NdOs4B4 (P42/n): theory against experiment

Volume: calculated: r2SCAN+rVV10 12.69 Å³/atom; PBE 12.92 Å³/atom; r2SCAN 12.77 Å³/atom | expt.: 12.71 Å³/atom (diffraction)